orthorhombic MgB4 in Pnma; rev-vdW-DF2; formation energy -0.1 eV per atom; vs observed: formation enthalpy -105.1 kJ/mol (298 K)
hexagonal close-packed Tl; revPBE+D3; volume 29 Å³ per atom; vs observed: volume 28.57 Å³/atom (297 K, diffraction)
monoclinic CeNaP2Se6 in P21/c; r2SCAN meta-GGA; magnetic moment 0.1 μB per atom
rhombohedral SnP2S6 in R3; rVV10; computed band gap 0.9 eV; vs observed: band gap 2.3 eV (layered rhombohedral R3, single crystal, UV-Vis-NIR transmission)
trigonal Rb3Sb2Br9 in P-3m1; r²SCAN+rVV10; cohesive energy 2.80 eV per atom
orthorhombic SnSr2Se5 in P21212; r²SCAN0; computed least direct gap 2.86 eV
orthorhombic BaBr2 in Pnma; LAK; lattice constant a 8.393 Å; lattice constant b 5.023 Å; lattice constant c 10.068 Å; vs observed: a = 8.276, b = 4.956, c = 9.919 Å (quoted from Brackett et al., on the paper's own axes)
hexagonal Pd2Ge in P-62m; DFT (PBE); formation energy -0.5 eV per atom
trigonal FeBr2 in P-3m1; vdW-DF3-opt2; volume 24 Å³ per atom; vs observed: volume 25.63 Å³/atom (293 K, diffraction)
cubanite (Fe2CuS3) in Pnma; r²SCANh; computed band gap 1.6 eV
K2SO4 in Pnma; r²SCAN0; bulk modulus 35 GPa
monoclinic Ga2SrO4 in P21/c; r²SCAN0; lattice constant a 8.350 Å; lattice constant b 8.948 Å; lattice constant c 10.638 Å; cell angle β 94.04 degrees